{"compound": "C14H12F12I2N2", "space_group": "P-1", "method": "DFT-HSE06", "computed least direct gap [eV]": 5.12, "computed band gap with spin-orbit coupling [eV]": 4.95, "computed least direct gap with spin-orbit coupling [eV]": 4.99}
{"compound": "Eu2O3", "space_group": "C2/m", "measured": "Eu2O3 (B-form, C2/m): optical gap 4.9 eV (film, 298 K, UV absorption edge)", "method": "DFT-HSE06", "computed least direct gap [eV]": 3.17}
{"compound": "tetragonal SrTe2", "space_group": "I4/mcm", "method": "DFT-HSE06", "computed least direct gap [eV]": 2.07, "computed band gap with spin-orbit coupling [eV]": 0.83, "computed least direct gap with spin-orbit coupling [eV]": 1.94}
{"compound": "RbH2PO2", "space_group": "Pnma", "method": "DFT-r2SCAN", "computed least direct gap [eV]": 5.83}
{"compound": "rhombohedral RbLi6IrO6", "space_group": "R-3m", "method": "DFT-HSE06", "computed least direct gap [eV]": 1.71}
{"compound": "KFe(SO4)F", "space_group": "C2/c", "method": "DFT-HSE06", "computed least direct gap [eV]": 4.12}
{"compound": "C12H8Br2CoN4", "space_group": "P-1", "method": "r2SCAN+rVV10", "computed least direct gap [eV]": 1.56}
{"compound": "BaMnBiF", "space_group": "P4/nmm", "method": "DFT-HSE06", "computed least direct gap [eV]": 1.42}
{"compound": "trigonal CsAgCeBr6", "space_group": "P-31c", "method": "DFT-HSE06", "computed least direct gap [eV]": 1.90, "computed band gap with spin-orbit coupling [eV]": 1.69, "computed least direct gap with spin-orbit coupling [eV]": 1.69}
{"compound": "orthorhombic Na2CuMgCl5", "space_group": "Cmc21", "method": "DFT-r2SCAN", "computed least direct gap [eV]": 2.58}
{"compound": "β-Co2As2O7", "space_group": "C2/m", "method": "DFT-HSE06", "computed least direct gap [eV]": 3.85}
{"compound": "trigonal KHgScCl6", "space_group": "P-31c", "method": "DFT-HSE06", "computed least direct gap [eV]": 4.12, "computed band gap with spin-orbit coupling [eV]": 4.08, "computed least direct gap with spin-orbit coupling [eV]": 4.08}
{"compound": "rhombohedral Cu2PtBr6", "space_group": "R-3", "method": "DFT-HSE06", "computed least direct gap [eV]": 1.88, "computed band gap with spin-orbit coupling [eV]": 1.59, "computed least direct gap with spin-orbit coupling [eV]": 1.88}
{"compound": "monoclinic Ag2MgP2S6", "space_group": "C2/c", "method": "DFT-HSE06", "computed least direct gap [eV]": 3.69, "computed band gap with spin-orbit coupling [eV]": 3.52}
{"compound": "orthorhombic Y2ZrO5", "space_group": "Pnma", "method": "DFT-HSE06", "computed least direct gap [eV]": 4.70, "computed band gap with spin-orbit coupling [eV]": 4.69}
{"compound": "triclinic C8H6N6O5", "space_group": "P-1", "method": "DFT-HSE06", "computed least direct gap [eV]": 3.88, "computed band gap with spin-orbit coupling [eV]": 3.83}
{"compound": "orthorhombic CdF2·H2O", "space_group": "Cmc21", "method": "DFT-HSE06", "computed least direct gap [eV]": 5.55, "computed band gap with spin-orbit coupling [eV]": 5.33}
{"compound": "GeIrSe", "space_group": "P21/c", "method": "DFT-HSE06", "computed least direct gap [eV]": 1.66, "computed band gap with spin-orbit coupling [eV]": 1.43, "computed least direct gap with spin-orbit coupling [eV]": 1.61}
{"compound": "rhombohedral Li2Ni3SbO8", "space_group": "R-3", "method": "DFT-HSE06", "computed least direct gap [eV]": 2.59, "computed band gap with spin-orbit coupling [eV]": 2.30}
{"compound": "orthorhombic MgNiGeO4", "space_group": "Imma", "method": "GW (G0W0 from r2SCAN)", "computed least direct gap [eV]": 4.26, "computed band gap with spin-orbit coupling [eV]": 4.23, "quasiparticle weight at valence top": 0.69, "quasiparticle weight at conduction bottom": 0.82}
{"compound": "trigonal Li2HfBr6", "space_group": "P-31c", "method": "r2SCAN+rVV10", "computed least direct gap [eV]": 3.68, "computed band gap with spin-orbit coupling [eV]": 3.37}
{"compound": "monoclinic Tl3Tb2DySe6", "space_group": "C2/m", "method": "r2SCAN+rVV10", "remark": "4f levels left out", "computed least direct gap [eV]": 1.94, "computed band gap with spin-orbit coupling [eV]": 1.36, "computed least direct gap with spin-orbit coupling [eV]": 1.71}
{"compound": "cubic Ca3BiP", "space_group": "Pm-3m", "method": "DFT-HSE06", "computed least direct gap [eV]": 0.62, "computed band gap with spin-orbit coupling [eV]": 0.16, "computed least direct gap with spin-orbit coupling [eV]": 0.16}
{"compound": "Ni2P2O7", "space_group": "C2/m", "method": "DFT-HSE06", "computed least direct gap [eV]": 5.35}
{"compound": "Hg(HF)2(AsF6)2", "space_group": "P-1", "method": "DFT-HSE06", "computed least direct gap [eV]": 6.03, "computed band gap with spin-orbit coupling [eV]": 5.88, "computed least direct gap with spin-orbit coupling [eV]": 5.89}
{"compound": "KGaThBr6", "space_group": "P-31c", "method": "DFT-HSE06", "computed least direct gap [eV]": 4.50, "computed band gap with spin-orbit coupling [eV]": 4.43, "computed least direct gap with spin-orbit coupling [eV]": 4.43}
{"compound": "rhombohedral Li6TiI8", "space_group": "R-3m", "method": "DFT-HSE06", "computed least direct gap [eV]": 2.78, "computed band gap with spin-orbit coupling [eV]": 2.73}
{"compound": "BaS3", "space_group": "P21212", "measured": "BaS3 (P-421m): optical gap 2.6 eV (give or take 0.1, at room temperature, from a Tauc plot of transmittance, on a polycrystalline film), band gap 2.51 eV (nanostructure, diffuse reflectance)", "method": "DFT-HSE06", "computed least direct gap [eV]": 2.07, "computed band gap with spin-orbit coupling [eV]": 1.99}
{"compound": "cubic Yb3Fe5O12", "space_group": "Ia-3d", "method": "r2SCAN+U", "computed least direct gap [eV]": 0.49, "computed band gap with spin-orbit coupling [eV]": 0.44}
{"compound": "monoclinic C12H8Cl2N4Pd", "space_group": "P21/c", "method": "r2SCAN+rVV10", "computed least direct gap [eV]": 1.71}
{"compound": "Ag2OsCl6", "space_group": "R-3", "method": "DFT-HSE06", "computed least direct gap [eV]": 1.48}
{"compound": "monoclinic SF6", "method": "DFT-HSE06", "computed least direct gap [eV]": 9.24, "computed band gap with spin-orbit coupling [eV]": 9.20}